Calculated properties

Compound & Space group & Case & Functional & Remark & Result & experiment \\
\hline
Al3PAs2 & Cmc21 & (110) surface, 11.9 Å film & SevenNet-0 (machine-learned potential) & - & E$_{surf}$ 0.63 J/m2 & - \\
ZrAu$_{2}$Al & #225 & Ti replacing Zr (TiZr), substitution level 1/8 & HSE06 & - & electronic DOS in a window of about ±0.4 eV centered on the Fermi energy 0.277 states/eV per atom & - \\
Zr2NbSb & P4/mmm & - & PET-OMat-S (machine-learned potential) & - & C$_{44}$ 42.58 GPa; Poisson's ratio ν$_{H}$ in the Hill approximation 0.318; speed of sound (longitudinal, polycrystalline) 4.794 km/s; shear sound speed (polycrystalline) 2.475 km/s; Debye temperature from elastic constants 297.8 K & - \\
IrNi$_{2}$Sb$_{6}$ & #162 & Pt replacing Ni (PtNi), substitution level 1/6 & HISS & - & electronic DOS in a window of about ±0.4 eV centered on the Fermi energy 0.227 states/eV per atom & - \\
BaFeRhP2 & I-4m2 & - & r2SCAN & - & electronic DOS in a window of about ±0.4 eV centered on the Fermi energy 0.434 states/eV per atom & - \\
Y6Al2C & Fm-3m & (111) surface, 11.1 Å film & HSE06 & - & vacuum work function 3.65 eV & - \\
KNaTeBr6 & P312 & neutral Br interstitial, 27-atom cell & BLYP & - & total spin moment m$_{s}$ of the cell 1 μB; maximum atom-resolved spin moment 0.393 μB & - \\
Ti$_{6}$Pt$_{7}$Al$_{16}$ & #225 & Co replacing Pt (CoPt) (site 1 of 2), substitution level 1/7 & r2SCAN & - & substitution energy E$_{sub}$ 1.49 eV & - \\
Zr$_{6}$NO & #163 & neutral N-site vacancy (VN), supercell size: 32 atoms & HSE06 & - & electronic DOS in a window of about ±0.4 eV centered on the Fermi energy 0.438 states/eV per atom & - \\
rock-salt plutonium monoantimonide & - & - & LDA & - & calculated VBM–CBM gap 0.00 eV & - \\
Ca$_{2}$SiO$_{4}$ (dicalcium silicate) & #15 & - & WC & doubtful: it includes the strain energy of another functional's geometry & ΔH$_{f}$ -3.10 eV/atom & Ca2SiO4 (monoclinic, P21/c): formation enthalpy = -2308 kJ/mol, or -3.417 eV/atom \\
La$_{2}$RhAu$_{3}$Zn$_{4}$ & #115 & - & r²SCAN+SOC & - & electronic DOS in a window of about ±0.4 eV centered on the Fermi energy 0.565 states/eV per atom & - \\
Hf$_{2}$NbTe$_{2}$ & #139 & neutral Te on the Hf site (TeHf), 25-atom cell, chemical potentials of the pure elements & PET-OMat-S (machine-learned potential) & doubtful: it includes the strain energy of another functional's geometry & formation energy E$_{f}$ 1.11 eV & - \\
Ni2Mo3O8 & P63mc & - & r2SCAN & doubtful: a label or description may not fit the structure that was computed & electronic DOS in a window of about ±0.4 eV centered on the Fermi energy 0.262 states/eV per atom; electron spin polarization in an energy window around E$_{F}$ -63.56 %; maximum atom-resolved spin moment 1.647 μB & ordered moment = 1.47 μB (hexagonal, polar honeycomb M2Mo3O8 type, single crystal, for Ni, 2 K, single-crystal neutron diffraction) \\
Sc$_{4}$FeTe & #15 & (001) slab, film 10.1 angstroms in thickness & HSE06 & - & vacuum work function 3.27 eV & - \\
TlSbF$_{6}$ (thallium hexafluoroantimonate) & #12 & (100) slab, film 7.6 angstroms in thickness & HSE12s & - & calculated VBM–CBM gap 5.81 eV & - \\